First-principles data

According to PET-MAD-S 1.6 (machine-learned potential), NaCuI2 in P4/mmm has a C44 of 13.46 GPa.
According to GFN1-xTB (tight binding), rhombohedral InGaPAs in R3m (+1.5% equibiaxial strain in (0001)) has an E_strain of 3.812 meV atom⁻¹ and a mean in-plane stress σ∥ (positive = tensile) of 1.632 GPa.
According to r²SCAN, marcasite-type RuSb2 in Pnnm has a length of lattice vector a of 5.976 Å, a unit cell dimension b of 6.715 Å, a c-axis length of 3.214 Å, a ρ of 8.875 g/cc, a mean nearest-neighbour distance of 2.643 Å and a d_min(Ru–first shell) of 2.643 Å. Experimentally, it has a = 5.951, b = 6.674, c = 3.179 Å (diffraction, on the paper's own axes) and a density of 9.18 g/cm³ (loellingite, 298 K).
According to GGA-PBEsol, orthorhombic B3Al2Sb5 in Imm2 has a density of states N(E) averaged over approximately EF ± 0.2 eV of 0.046 states/eV per atom.
According to DFT-LDA, rutile titanium dioxide has a directionally averaged hole effective mass (harmonic mean) of 2.704 m_0. Experiment gives TiO2 (anatase, I41/amd) a hole mass of 0.8 m_e.
According to RPBE+SOC, BaCdSn2 in Amm2 has a density of states N(E) averaged over approximately EF ± 0.2 eV of 0.437 states/eV per atom.
According to GGA-PBEsol, trigonal Sc4InBP6 in P3m1 has an enthalpy of formation of -0.52 eV atom⁻¹.
At the GGA-PBEsol level, trigonal Zr4BNS2 in P-3m1 (remark: doubtful) shows a density of states N(E) averaged over approximately EF ± 0.2 eV of 0.154 states/eV per atom.
According to GGA-PBE, trigonal Al4B4Sb5As3 in P3m1 has an enthalpy of formation of 0.17 eV atom⁻¹.
At the GGA-PBEsol level, orthorhombic GeSiO4 in Cmmm shows a directionally averaged hole effective mass (harmonic mean) of 1.246 m_0.
According to r²SCAN, trigonal InMgBiH6 in P3m1 has an electron band mass of 0.50 m_0.
According to PET-OMAD-S (machine-learned potential), monoclinic CdZnW2O8 in P2 has a bulk modulus B of 132 GPa.
At the MACE-MPA-0 (machine-learned potential) level, orthorhombic MnFeNi2 in Imm2 shows a bulk modulus B of 159 GPa.
According to GGA-PBEsol, orthorhombic Cu3Mn in Pmmm ((001)-plane biaxial strain: +3%, cell clamped out of plane) has a mean nearest-neighbour distance of 2.537 Å, a d_min(Mn–first shell) of 2.557 Å and a maximum first-shell bond length around manganese of 2.633 Å.
At the GGA-PBEsol level, rhombohedral Hf5CN4 in R-3m ((0001)-plane biaxial strain: +3%, cell clamped out of plane) shows a density of states N(E) averaged over approximately EF ± 0.2 eV of 0.307 states/eV per atom and a mean in-plane stress σ∥ (positive = tensile) of 17.46 GPa.
According to SevenNet-0 (machine-learned potential), hexagonal Cd2ZnO3 in P-6m2 has an atomic volume of 14.8 A^3/atom.